{"formula": "rhombohedral ordered In0.75Ga0.25Se", "sg": "R3m", "case": "+2% biaxial strain in the (0001) plane", "xc": "r²SCAN+D3(BJ)", "volume [Å³ per atom]": 29.0}
{"formula": "CsCl-type CoSi", "case": "+0.5% uniaxial strain along [111]", "xc": "PET-OMat-S (machine-learned potential)", "volume [Å³ per atom]": 10.8}
{"formula": "cubic IrSn2", "sg": "Fm-3m", "xc": "OFR2", "volume [Å³ per atom]": 21.3, "observed": "volume = 21.22 Å³/atom (diffraction)"}
{"formula": "tetragonal Na2TlNbO4", "sg": "I-42m", "case": "+1% biaxial strain in the (110) plane", "xc": "LDA", "volume [Å³ per atom]": 15.7}